Computed values

crystal & space group & functional & total magnetic moment per atom [μB per atom] & observed \\
\hline
AuCrGeSe3 & Cmcm & r²SCAN & 0.0 & - \\
NaLiNpO4 & Imma & r2SCAN+U & 0.0 & - \\
Co₃Rh & Pm3̄m & r²SCAN & 1.7 & - \\
PuRh₃C & Pm3̄m & r²SCAN & 1.0 & - \\
CoPt₂Zn & Pmmm & r²SCAN & 0.6 & - \\
CuRe₂O₈·4H₂O & P1̄ & r2SCAN+rVV10 & 0.0 & - \\
CaMg₃Pd₂ & P6/mmm & r²SCAN & 0.1 & - \\
Zr3Co6Si5 & Pmmn & r²SCAN & 0.2 & - \\
CeCoH₅ & Cmcm & r²SCAN & 0.0 & - \\
Fe3RhPt2 & P4/mmm & r²SCAN & 0.0 & - \\
FeNi₃Rh & Cmcm & r²SCAN & 1.2 & - \\
Mo₃Mn & Cmmm & r²SCAN & 0.0 & - \\
LaMoO₄ & I4₁/a & r2SCAN+U & 0.2 & - \\
Y2IrGeSi & C2/m & r²SCAN & 0.1 & - \\
Ta₂MoO₆ & P3̄1m & r2SCAN+U & 0.0 & - \\
Y₄RhIn & C2/c & r²SCAN & 0.0 & - \\
Ra₂AmSnO₆ & Fm3̄m & r²SCAN & 0.5 & - \\
Ag2NiMnO4 & P2/m & r2SCAN+U & 0.0 & - \\
Mn₅Cr(PO₄)₆ & P1 & r2SCAN+U & 0.0 & - \\
CsPdPuCl₆ & P312 & r2SCAN+U & 0.3 & - \\
BaSrPdAl & R3m & r2SCAN+rVV10 & 0.1 & - \\
Ti₂V₄O₉ & P3̄c1 & r2SCAN+U & 0.0 & - \\
CrF5 & P21 & r2SCAN+U+rVV10 & 0.0 & - \\
Fe3Ni2 & Immm & r²SCAN & 2.0 & Fe0.6Ni0.4 (alloy, Fm-3m): saturation moment per atom 1.673 μB (5 K, SQUID magnetometry) \\